First-principles data

[r²SCAN] In3AlP3As (Cm): average volume per atom = 24.9 A^3/atom
[BEEF-vdW] ordered Na0.5Li0.5NiO2 (P-1): calculated Eg = 0.00 eV
[HSE] LiIrTe2 (P63/mmc): calculated Eg (direct) = 1.292 eV
[HSE] Cd3SnS2Te2 (P3m1), pressurized to 6 GPa: wavenumber of the lowest-lying optical phonon at the Brillouin zone centre (negative if imaginary) = -35.50 cm⁻¹
[GGA-PBEsol] LiRuF6 (R-3): ΔHf = -2.10 eV atom⁻¹
[r²SCAN] VPd2Pt (P4/mmm), -1.6% equibiaxial strain in (100): c-axis length = 3.861 Å, density = 13.22 g/cm³, average distance from each atom to its closest neighbor = 2.708 Å, min. V–1NN distance = 2.708 Å, first-shell V bond distance (max.) = 2.754 Å, relative change in the (100) interplanar spacing = 1.796 %
[HSE] TlSe-type thallium indium ditelluride: calculated Eg = 1.17 eV [expt.: band gap = 0.86 eV (indirect)]
[GGA-PBEsol] HgBe3S2Se2 (Pmm2), under biaxial strain of +1.6% in the (001) plane, other dimensions fixed: strain energy = 4.670 meV atom⁻¹, average in-plane normal stress (+ tensile, − compressive) = 2.527 GPa
[DD-RSH-CAM] beryllium telluride (BeTe) (F-43m), ε_[001] = -0.5%, uniaxial: calculated Eg = 2.82 eV [expt.: unstrained BeTe (zincblende, F-43m): band gap = 2.7 eV]
[r²SCAN] HfZr2SiO8 (I-42m): ΔHf = -3.55 eV atom⁻¹
[GGA-PBEsol] ordered Mg0.2Zn0.8Se (R3m): hole effective mass (harmonic mean over directions) = 0.272 m_e, shear modulus (VRH average) = 24.33 GPa, modulus of elasticity (Hill average) = 64.38 GPa, elastic stiffness coefficient c11 = 100.2 GPa, elastic stiffness coefficient c12 = 43.33 GPa
[HSE] HfZr3P4 (Pm-3m): ΔHf = -1.47 eV atom⁻¹
[HSE] CsNaCrCl6 (P312) (remark: doubtful: the run may have ended in a false, metastable or unconverged electronic or spin state): D(E) averaged from about 0.2 eV below to about 0.2 eV above EF = 0.564 states/eV per atom, spin polarisation of the electronic states near the Fermi level = 99.60 %
[r²SCAN+rVV10] Sb3As (R-3m): average volume per atom = 29.1 A^3/atom
[rVV10] ZnWSe4 (C2/c), at 1.5 GPa: first-shell Se bond distance (max.) = 2.758 Å, volume change = -4.537 %
[r²SCAN] ScPtRh2 (P4/mmm), pressurized to 10 GPa: lattice parameter a = 3.886 Å, c-axis length = 3.827 Å, density = 12.81 g/cm³, average distance from each atom to its closest neighbor = 2.727 Å, mean Rh-site bond distance (CN = 12) = 2.734 Å
[r²SCAN+D3(BJ)] WReS3Te (P3m1), [0001]–[1-100] shear strain: +2.25%: D(E) averaged from about 0.2 eV below to about 0.2 eV above EF = 0.382 states/eV per atom, strain energy = 0.425 meV atom⁻¹, shearing stress (τ) = 0.306 GPa
[EV93] K2SnCd2Te4 (C2/m): average electronic part of the relative permittivity = 7.353, directionally averaged long-wavelength refractive index = 2.712
[vdW-DF2] Cu6SnTeSe4S4 (Imm2): ΔHf = -0.17 eV atom⁻¹
[HSE] Cs2LaAgBr6 (Fm-3m): ΔHf = -1.84 eV atom⁻¹
[DD-r²SCANH] ordered Ga0.75Al0.25P0.25As0.75 (Pmm2), ε_[010] = -1.5%, uniaxial: calculated Eg (direct) = 1.952 eV
[r²SCAN] YTl2BiSe4 (P2/m): ΔHf = -1.06 eV atom⁻¹
[GFN1-xTB (tight binding)] Ni3Si (Pm-3m), +2.25% shear strain between [110] and [001]: wavenumber of the lowest-lying optical phonon at the Brillouin zone centre (negative if imaginary) = -63.25 cm⁻¹
[AM05] zinc telluride (ZnTe) (P63/mmc): average volume per atom = 23.3 A^3/atom [expt.: ZnTe (F-43m): volume = 28.22 Å³/atom (diffraction)]